First-principles data

TiPtSi (No. 216) by DFT (PBEsol) → calculated smallest direct gap 1.736 eV
Al2CO (No. 187) by PW91 → calculated smallest direct gap 1.875 eV
Ge2TeSe (No. 160) by PBE0 → calculated smallest direct gap 1.052 eV
Cs2InSbBrCl5 (No. 107) by DFT (r2SCAN) → calculated smallest direct gap 1.079 eV
AgHF2 (No. 166), under 4 GPa by GW (G0W0 from PBE) → calculated smallest direct gap 3.933 eV
MgCdF4 (No. 65) by PBE+D3 → calculated smallest direct gap 4.451 eV
Ga4P3As (No. 38) by hybrid DFT (HSE06) → calculated smallest direct gap 2.112 eV
SnSi2O6 (C222), on the lattice of Si2GeO6 by vdW-DF2 → calculated smallest direct gap 3.352 eV
PbFCl-type ZrOS by DFT (PBEsol) → calculated smallest direct gap 0.598 eV
ScPb2TaO6 (No. 38) by PBEsol0 → calculated smallest direct gap 4.512 eV
HgZn3S4 (Cm) by HSE06@PBE → calculated smallest direct gap 2.297 eV
SrSc2B2O7 (No. 155) by DFT (LDA) → calculated smallest direct gap 4.561 eV
Li2H2SbCl (Pm), at 2.5 GPa by hybrid DFT (HSE06) → calculated smallest direct gap 1.312 eV
ZrS2 (P-3m1) by DFT (LDA) → calculated smallest direct gap 1.306 eV
Y2CH2 (No. 119) by PBE0 → calculated smallest direct gap 2.689 eV
Fe4GeSi3 (No. 146), biaxially strained by -1% in the (0001) plane by SCAN → calculated smallest direct gap 0.371 eV
TaVSe5 (No. 6), biaxially strained by +2% in the (001) plane by HSE03 → calculated smallest direct gap 0.837 eV
CdCl2 (No. 186) by PBE+D3+SOC → calculated smallest direct gap 3.598 eV [measured: CdCl2 (R-3m): band gap = 6.4 eV (single crystal, near-normal-incidence reflectance)]
Ga3AlN4 (No. 6), applied [010]–[001] shear of +4.5% by DFT (r2SCAN) → calculated smallest direct gap 2.743 eV [measured: Ga3AlN4 (alloy, P63mc): band gap = 3.95 eV (film, 106 nm, 300 K, spectroscopic ellipsometry)]
zinc-blende GaAs by hybrid DFT (HSE06) → calculated smallest direct gap 1.035 eV [measured: band gap = 1.42 eV (sphalerite, 298 K)]
LaAlO3 (No. 140) by GW (G0W0 from PBEsol) → calculated smallest direct gap 5.084 eV [measured: LaAlO3 (perovskite, R-3c): band gap = 5.6 eV]
KLaBiTaO6 (No. 99) by HSE06@PBE → calculated smallest direct gap 3.000 eV
Ge3Si (No. 160), applied [0001]–[11-20] shear of +2.4% by GFN1-xTB (tight binding) (remark: doubtful: the gap is so narrow that the bands may be crossed or inverted) → calculated smallest direct gap 0.529 eV
W4S7Se (No. 6), uniaxial [010] strain of +1% by rev-vdW-DF2 → calculated smallest direct gap 1.389 eV